{"compound": "Ag8Zn4In", "space_group": "C2/m", "method": "r²SCAN", "mean atomic volume [Å3/atom]": 16.6}
{"compound": "Ba2FeGe2O7", "space_group": "P-421m", "method": "r²SCAN", "bulk modulus [GPa]": 81}
{"compound": "CuHg2GaSe4", "space_group": "I-4", "method": "r²SCAN+rVV10", "shear elastic modulus [GPa]": 20, "Young's modulus (Y) [GPa]": 54}
{"compound": "ordered Mg0.5Hg0.25Zn0.25Se", "space_group": "I-42m", "system": "start: r²SCAN", "method": "GW (G0W0 from r²SCAN)", "calculated electronic band gap [eV]": 2.55}
{"compound": "In2V2O7", "space_group": "C2/m", "method": "r²SCAN", "volume expansion upon Li insertion [%]": 4.0, "average open-circuit voltage (OCV) for Li insertion [V]": 1.33, "avg. E_bind per interstitial Li atom [eV]": 1.33, "lithium uptake in atoms per formula unit": 2, "energy of the Li-filled structure relative to competing phases [meV atom⁻¹]": 178}
{"compound": "VSmO3", "space_group": "Pnma", "method": "r²SCAN+U+rVV10", "shear elastic modulus [GPa]": 87, "Young's modulus (Y) [GPa]": 229}
{"compound": "Sc5Ge3(0001) surface", "space_group": "P63/mcm", "method": "r²SCAN", "r2SCAN E_ads(CH4, molecular) [eV]": -0.36}
{"compound": "Ni3Ta2", "space_group": "P4/nmm", "method": "r²SCAN", "shear elastic modulus [GPa]": 91, "Young's modulus (Y) [GPa]": 241}
{"compound": "InTe7S16", "space_group": "R-3m", "method": "HSE06+D3", "volumetric mass density [g/cm^3]": 4.59, "energy relative to competing phases [meV atom⁻¹]": 151}
{"compound": "AgMg2AlTe4", "space_group": "I-42m", "system": "interstitial Cl", "method": "r²SCAN+rVV10, against HSE06's band edges", "donor level below the CBM [eV]": 1.86, "acceptor level position above Ev [eV]": 0.82, "deepest defect level measured from the nearest band edge [eV]": 0.82}
{"compound": "ZrCuGe2", "space_group": "P4/nmm", "system": "(101) surface", "method": "r²SCAN", "surface energy [J m⁻²]": 1.66}
{"compound": "Mn2EuO5(100) surface", "space_group": "Pbam", "method": "r²SCAN", "surface energy [J m⁻²]": 1.09}
{"compound": "ZrSi2O6", "space_group": "C2/c", "method": "HSE06", "calculated smallest direct gap [eV]": 6.90}
{"compound": "VIn3O7", "space_group": "Cmcm", "method": "r²SCAN", "ΔEf [eV atom⁻¹]": -2.02}
{"compound": "TcBi17Y6O36", "space_group": "P1", "method": "HSE06", "calculated smallest direct gap [eV]": 2.79}
{"compound": "Ruddlesden–Popper Sr3Ti2O7", "space_group": "I4/mmm", "system": "no spin", "method": "r²SCAN", "mean atomic volume [Å3/atom]": 12.9, "measured": "Sr3Ti2O7 (I4/mmm): volume = 12.92 Å³/atom (diffraction)"}
{"compound": "Ti5CN4", "space_group": "R-3m", "system": "(10-17) surface", "method": "r²SCAN", "surface energy [J m⁻²]": 1.94}
{"compound": "Zn3Pd2Ba3", "space_group": "Cmcm", "method": "r²SCAN", "net magnetic moment μ [μB per atom]": 0.00}
{"compound": "ordered Sr1.5Ca1.5Ru2O7", "space_group": "P1", "method": "r²SCAN", "calculated electronic band gap [eV]": 0.00}
{"compound": "Cu4La3Si4(112) surface", "space_group": "Immm", "method": "r²SCAN", "work function φ [eV]": 3.45}
{"compound": "Ga2Co2Ge", "space_group": "P-3m1", "method": "r²SCAN", "net magnetic moment μ [μB per atom]": 0.00}
{"compound": "ordered CuIn0.5Al0.5Te2", "space_group": "I-4", "method": "HSEsol", "calculated smallest direct gap [eV]": 1.58, "volumetric mass density [g/cm^3]": 5.76, "energy relative to competing phases [meV atom⁻¹]": 2}
{"compound": "Ba3P2", "space_group": "I-42d", "method": "r²SCAN+rVV10", "bulk modulus [GPa]": 31}
{"compound": "Hf3ScN4(100) surface", "space_group": "Pm-3m", "method": "the study of adsorption in HSE06 (starting from r²SCAN's structures)", "remark": "on one of two sides that nearly tie", "HSE06 ΔE_ads(H) [eV]": -0.73}